Calculated properties

Mg$_2$Si (space group Fm$\bar{3}$m, #225) (under biaxial strain of +2% in the (111) plane) was studied in TM (remark: doubtful: the gap is so narrow that the bands may be crossed or inverted), where its calculated bandgap energy equals 0.02 eV. In experiments on unstrained Mg2Si (antifluorite, Fm-3m), the band gap is 0.77 eV (0 K).
TiZn$_2$Si (space group P4/mmm, #123) was studied in DFT (PBEsol), where its bulk elastic modulus equals 130 GPa.
Within MACE-MPA-0 (machine-learned potential), ScHfIrAg (space group F$\bar{4}$3m, #216) is found to have a mean atomic volume of 18.4 A^3/atom.
Within r2SCAN+D3(BJ), SiSSe (space group Ima2, #46) (+2% biaxial strain in (010), no Poisson relaxation) is found to have a lowest zone-center optical phonon frequency (negative if imaginary) of 57.65 cm-1.
Within MACE-MPA-0 (machine-learned potential), YbPd$_2$Si$_2$ (space group I4/mmm, #139) is found to have a mean atomic volume of 17.3 A^3/atom.
TiRhCuAl (space group F$\bar{4}$3m, #216) was studied in MACE-MPA-0 (machine-learned potential), where its VRH shear modulus G equals 45.73 GPa, its Young's modulus (Voigt–Reuss–Hill average) equals 125.7 GPa, its elastic stiffness c11 equals 184.8 GPa, its elastic stiffness c12 equals 156.5 GPa, its elastic stiffness c44 equals 94.84 GPa and its Poisson's ratio (Voigt–Reuss–Hill average) equals 0.374.
Within SevenNet-l3i5 (machine-learned potential), MgSnSeO$_6$ (space group P312, #149) is found to have a mean atomic volume of 11.6 A^3/atom.
Within BEEF-vdW, LiNiO2 (space group P21/c) (remark: doubtful: the gap is so narrow that the bands may be crossed or inverted) is found to have a calculated bandgap energy of 0.06 eV. Measurements on LiNiO2 (R-3m) find a band gap of 0.4 eV (powder).
ordered Cd$_{0.4}$Zn$_{0.6}$S$_{0.4}$Se$_{0.6}$ (space group Imm2, #44) (under biaxial strain of +1% in the (001) plane) was studied in r2SCAN meta-GGA, where its strain energy E$_s$ equals 0.956 meV per atom and its average in-plane stress (tensile positive) equals 0.642 GPa.
AuGaSe$_2$ (space group I$\bar{4}$2m, #121) was studied in r2SCAN meta-GGA, where its calculated bandgap energy equals 1.52 eV.
KNa$_4$CuO$_2$Se (space group P4/mmm, #123) (ε_[001] = +1.5%, uniaxial) was studied in HSE06 hybrid DFT, where its calculated minimum vertical band gap equals 2.844 eV.
Within HSE06 hybrid DFT, MgV2Ga4 (space group I4/mmm) is found to have a calculated bandgap energy of 0.00 eV.
Within HISS+SOC, WB$_4$ (space group P6$_3$/mmc, #194) is found to have a DOS within ~0.2 eV of E$_F$ of 0.062 states/eV per atom.
ordered Mg$_{0.6}$Zn$_{0.4}$S (space group R3m, #160) was studied in PET-OMat-S (machine-learned potential), where its mean atomic volume equals 21.9 A^3/atom.
Zr$_2$TiRh (space group P4/mmm, #123) was studied in r2SCAN meta-GGA, where its DOS within ~0.2 eV of E$_F$ equals 1.232 states/eV per atom and its mean carrier speed at the Fermi energy equals 2.714 10⁵ m/s.
MnNi (space group Cmmm, #65) was studied in PET-OMat-S (machine-learned potential), where its mean atomic volume equals 11.4 A^3/atom. When MnNi (P4/mmm) is measured, the volume is 11.89 Å³/atom (diffraction).
Within DFT-LDA, AgRhSe$_2$ (space group R$\bar{3}$m, #166) is found to have an E$_{form}$ of -0.17 eV atom⁻¹.
Within HSE06 hybrid DFT, C15 TaV$_2$ (space group Fd$\bar{3}$m, #227) is found to have a mean atomic volume of 14.8 A^3/atom. In experiments on TaV2 (Fd-3m), the volume is 15.29 Å³/atom (diffraction).
Within DFT (PBEsol), ordered PbGe$_{0.5}$Si$_{3.5}$ (space group R3m, #160) is found to have a lowest zone-center optical phonon frequency (negative if imaginary) of 30.43 cm-1.
RbTaSe$_2$ (space group P$\bar{6}$m2, #187) was studied in TASK (remark: doubtful), where its electron effective mass m* equals 0.33 mₑ.
zinc-blende Si$_{0.5}$Ge$_{0.5}$ (at a pressure of 6 GPa) was studied in PBEsol on HSE06 bands + spin-orbit coupling, where its electron mobility (directional average, 300 K) equals 1008 cm² V⁻¹ s⁻¹ and its one-third of the trace of the hole mobility tensor at room temperature equals 1520 cm² V⁻¹ s⁻¹.
HfZrSn2S8 (space group I-4m2) was studied in DFT (PBEsol), where its direction-averaged hole mass m$_h$ (harmonic mean) equals 0.676 mₑ.
Within HSE12s, Rh$_2$ZnGa (space group P4/mmm, #123) is found to have a mean atomic volume of 13.3 A^3/atom.
Within DFT-LDA, Ti$_3$Si$_5$ (space group P$\bar{6}$2m, #189) is found to have a DOS within ~0.2 eV of E$_F$ of 0.485 states/eV per atom.